First-principles data

Hg3Se2F2 [I2_13] was studied in r²SCAN+SOC, where its spin-orbit-induced spin splitting in the valence band equals 21 meV, its linear-in-k valence-band spin-splitting parameter equals 0.15 eV Å and its conduction-band spin splitting Δc equals 0.00 meV.

Co2TiGa [Fm-3m] was studied in r2SCAN meta-GGA, where its formation energy per atom equals -0.51 eV/atom. When it is measured, the formation enthalpy is -216.8 kJ/mol (powder, 298 K, high-temperature direct synthesis calorimetry).